Simulation summary

HSE06 run on BaIrNa2O4 in I-4m2, No. 119 finished: net magnetic moment μ = 0.00 μB/atom
r2SCAN+D3(BJ) run on C4H5F3O3 in P-1, No. 2, pressure: 1.5 GPa finished: atomic volume = 8.8 Å³ per atom [measured: C4H5F3O3 (P-1) at ambient pressure: volume = 9.98 Å³/atom (100 K, diffraction)]